Simulation summary

We ran r2SCAN+rVV10 on Cu2Bi2ZrO4Se2 (I4/mmm) (remark: doubtful: it includes the strain energy of another functional's geometry) and found that its formation energy is -1.57 eV/atom. We ran DFT-PBEsol on LaY2Co4Sn2 (C2/m) and found that its formation energy is -0.37 eV/atom. When Bi2TeO6 (Cmce) is calculated with DFT (r2SCAN), the formation energy is -1.31 eV/atom. We ran r2SCAN+rVV10 on scandium(III) selenide (Pnma) and found that its formation energy is -1.87 eV/atom. We ran DFT (r2SCAN) on CsBrF2 (R-3m) and found that its formation energy is -1.95 eV/atom. We ran MS0 on La2OsRhSi4 (Amm2) (remark: doubtful: it includes the strain energy of another functional's geometry) and found that its formation energy is -0.72 eV/atom. We ran rMS-RPBEl on PtPd2In (P4/mmm) and found that its formation energy is -0.42 eV/atom. When CsKLaBiS4 (P2/m) is calculated with PBEsol+D3(BJ) (remark: doubtful: it includes the strain energy of another functional's geometry), the formation energy is -1.55 eV/atom. When Nb3Co3Cu4 (P3m1) is calculated with PET-OMat-S (machine-learned potential), the formation energy is 0.26 eV/atom. We ran BLYP on BaBi2 (C2/m) and found that its formation energy is -0.61 eV/atom. We ran RPA@r2SCAN on NaLa2O3H (Immm) and found that its formation energy is -2.45 eV/atom. When Sn3Ge2Si7 (P3m1) is calculated with DFT (LDA) (remark: doubtful: it includes the strain energy of another functional's geometry), the formation energy is 0.12 eV/atom. We ran DFT-PBEsol on HfW2Sn (P2_1/m) and found that its formation energy is 0.00 eV/atom. We ran r2SCAN+SOC on TiAu4 (I4/m) (remark: doubtful: it includes the strain energy of another functional's geometry) and found that its formation energy is -0.33 eV/atom. We ran RPA@r2SCAN on Ag2TiN2 (P-3m1) and found that its formation energy is -0.20 eV/atom. When Ba2Ag4InSi3 (P-4m2) is calculated with DFT-PBEsol, the formation energy is -0.25 eV/atom. We ran DFT (r2SCAN) on AgSi2Bi2As (Cc) and found that its formation energy is 0.28 eV/atom. We ran DFT-PBEsol on Au7Ni2Sn2Sb (P-3m1) and found that its formation energy is 0.02 eV/atom. When NiCu3InBi (P3m1) is calculated with DFT (LDA) (remark: doubtful: it includes the strain energy of another functional's geometry), the formation energy is 0.25 eV/atom. We ran DFT (LDA) on CuHg2GaSe3S (Cm) (remark: doubtful: it includes the strain energy of another functional's geometry) and found that its formation energy is -0.33 eV/atom. When BeCaTe2 (I-42d) is calculated with MACE-MPA-0 (machine-learned potential), the formation energy is -0.87 eV/atom. When SrTl2P2 (P6_3/mmc) is calculated with DFT (r2SCAN), the formation energy is -0.47 eV/atom. We ran rVV10 on C4H3OsO4P (Cc) and found that its formation energy is -0.56 eV/atom. When calcium zirconate (R-3c) is calculated with MACE-MPA-0 (machine-learned potential), the formation energy is -3.38 eV/atom. In experiments on CaZrO3 (Pnma), the formation enthalpy is -1767 kJ/mol (298 K, Kubaschewski's thermochemical tables).